DFT results

When In$_2$PAs (P$\bar{4}$m2) is calculated with DFT-PBE, the bulk modulus is 54 GPa.

We ran PET-OMat-S (machine-learned potential) on Al$_4$GaHgSe$_8$ (F$\bar{4}$3m) (remark: without LO-TO splitting) and found that its highest-frequency Γ mode without LO–TO splitting is 332 cm^-1.

When CrTi$_4$C$_5$ (R$\bar{3}$m) (-1.5% biaxial strain in the (0001) plane) is calculated with LAK, the near-Fermi-level density of states (DOS, window half-width ≈ 0.2 eV) is 0.240 states/eV per atom, the spin polarization P close to the Fermi level is 48.95 % and the largest atomic spin magnetic moment is 2.030 μB.

When AgPtRu$_2$ (P3m1) (+3% biaxial strain in the (0001) plane, other dimensions held) is calculated with DFT-PBEsol, the near-Fermi-level density of states (DOS, window half-width ≈ 0.4 eV) is 0.750 states/eV per atom and the average in-plane stress (tensile positive) is 15.49 GPa.

We ran DFT-HSE06 on a freestanding sheet of MoWSe$_4$ and found that its E$_{vac}$ − E$_{VBM}$ is 5.6 eV.

We ran DFT-PBE on BAlN2 (P-4m2) and found that its G$_H$ is 177.5 GPa, its isotropic Young's modulus in the Voigt–Reuss–Hill (VRH) scheme is 433.1 GPa, its C11 is 545.0 GPa, its C12 is 40.95 GPa and its C13 is 162.6 GPa.

We ran PET-OMat-S (machine-learned potential) on LuAsSe2Te2 (P-6m2) (remark: doubtful: it includes the strain energy of another functional's geometry) and found that its formation energy per atom is -0.5 eV/atom.

When NaLi2H3 (P-3m1) (-2% uniaxial strain along [11-20]) is calculated with PBE+D4, the mean high-frequency relative permittivity is 3.722.

In experiments on Sb (Pm-3m), the volume is 31.55 Å³/atom (diffraction). When Sb (Pm$\bar{3}$m) is calculated with PET-MAD-S 1.6 (machine-learned potential), the cell volume per atom is 29 A^3/atom.

When a sheet of SnGeSe2 (+3.6% biaxial strain in its plane) is calculated with rev-vdW-DF2, the conduction band minimum below the vacuum level is 4.1 eV.

We ran LDA (VWN) on beta-MoB and found that its near-Fermi-level density of states (DOS, window half-width ≈ 0.2 eV) is 0.459 states/eV per atom and its Fermi-surface average of v$_F$ is 5.771 10⁵ m/s.

When TiO2 (anatase, I41/amd) is measured, the electron mass is 1 m_e (smallest effective mass, slightly oxygen-deficient). We ran GLLB-SC on TiO$_2$ (R$\bar{3}$m) and found that its electron effective mass m* is 1.16 mₑ.

When SiBr$_4$ (P2$_1$/c) (+1.5% uniaxial strain along [001], other dimensions held) is calculated with rev-vdW-DF2, the electron effective mass m* is 0.62 mₑ.

Measurements on Se (P3121) find a density of 4.79 g/cm³ (α, blue, hexagonal, 293 K) and a = 4.364, c = 4.959 Å (gray, hexagonal). We ran DFT-PBEsol on Se (P3$_1$21) and found that its density is 5.465 g/cc, its mean nearest-neighbour distance is 2.439 Å, its lattice constant a is 4.027 Å, its lattice constant c is 5.125 Å and its avg. NN distance at the Se site (2 neighbors) is 2.439 Å.

We ran DFT-PBE on TiZrO$_4$ (Cmmm) (-0.8% biaxial strain in the (100) plane) and found that its strain energy is 2.602 meV/atom and its average in-plane stress (tensile positive) is -4.086 GPa.

We ran WC on an isolated sheet of GeBiSbTe4 (under an in-plane biaxial strain of +1%) and found that its hole conductivity effective mass (directional harmonic mean) is 0.398 mₑ.

We ran rSCAN on Ga$_2$NbSc (P4/mmm) (remark: doubtful: it includes the strain energy of another functional's geometry) and found that its formation energy per atom is -0.5 eV/atom.

When Ta3Nb3V2N8 (P3m1) (-1.6% biaxial strain in the (0001) plane) is calculated with DFT-PBEsol, the near-Fermi-level density of states (DOS, window half-width ≈ 0.4 eV) is 0.118 states/eV per atom, the strain energy is 13.42 meV/atom and the average in-plane stress (tensile positive) is -13.32 GPa.

When AlIn$_2$P$_2$As (P3m1) is calculated with DFT-PBE, the bulk modulus is 61 GPa.

Measurements on unstrained Re3B (Cmcm) find a volume of 12.21 Å³/atom (diffraction). We ran DFT-r2SCAN on Re3B (Cmcm) (-0.5% biaxial strain in the (001) plane) and found that its cell volume per atom is 12 A^3/atom.

When MgBe2Zn3Se6 (P31m) is calculated with DFT-PBE, the electron effective mass m* is 0.16 mₑ.

When a freestanding sheet of CdSeMoO$_6$ is calculated with DFT (LDA), the E$_{vac}$ − E$_{VBM}$ is 8.6 eV.

We ran PBE+D3(BJ) on Mo$_2$W$_2$SSe$_7$ (P3m1) (-1.5% biaxial strain in the (0001) plane, other dimensions held) and found that its hole conductivity effective mass (directional harmonic mean) is 1.115 mₑ, its strain energy is 7.034 meV/atom and its average in-plane stress (tensile positive) is -3.835 GPa.

When Ni$_3$Cs$_2$P$_2$I$_2$ (Fmm2) (-0.5% biaxial strain in the (100) plane) is calculated with PET-OMAD-S (machine-learned potential), the cell volume per atom is 28 A^3/atom.